Crystal, Symmetry, Case, Functional, Result, experimental value
PbFCl-type LaSF, -, biaxially strained by +0.5% in the (001) plane, DFT (PBEsol), static relative permittivity 18, -
Ca₂ScAgS₄, "P2/m, no. 10", -, hybrid DFT (HSE06), cell volume per atom 21 A^3/atom, -
AgAuSn, "F4̄3m, no. 216", -, PET-OMat-S (machine-learned potential), formation enthalpy -0.1 eV per atom, -
MgPb₂ZnTe₄, "I4̄, no. 82", -, PET-OMat-S (machine-learned potential), formation enthalpy -0.4 eV per atom, -
NiPS3, C2/m, +1% uniaxial strain along [100], r2SCAN+rVV10, computed electronic band gap 1.4 eV, unstrained NiPS3 (C2/m): band gap = 1.6 eV
CaMgCo₂Si₂, "P3̄m1, no. 164", -, DFT (r2SCAN), density 4.103 g/cm³; mean nearest-neighbour distance 2.481 angstrom; unit cell dimension a 4.035 angstrom; lattice parameter c 6.843 angstrom; mean Co-site bond distance (CN = 7) 2.424 angstrom, -
SrCa₄Ag₅, "P4/mmm, no. 123", -, N12, formation enthalpy -0.2 eV per atom, -
Ti₇C₂N₅, "C2/m, no. 12", at a pressure of 8 GPa, DFT (r2SCAN), DOS within ~0.4 eV of EF 0.355 states/eV per atom, -
MnIrP, P-62m, -, SevenNet-l3i5 (machine-learned potential), min. optical phonon freq. at Γ (imag. as negative) -119.8 cm-1, -
Cs2AuSb, Cmcm, -, DFT (PBEsol), B0 14 GPa, -
TiNi2Si6, P-3m1, -1% biaxial strain in the (0001) plane, DFT (PBEsol), cell volume per atom 14 A^3/atom, -
MnFe₃S₄, "P4̄2m, no. 111", -, DFT (r2SCAN), computed electronic band gap 0.0 eV, -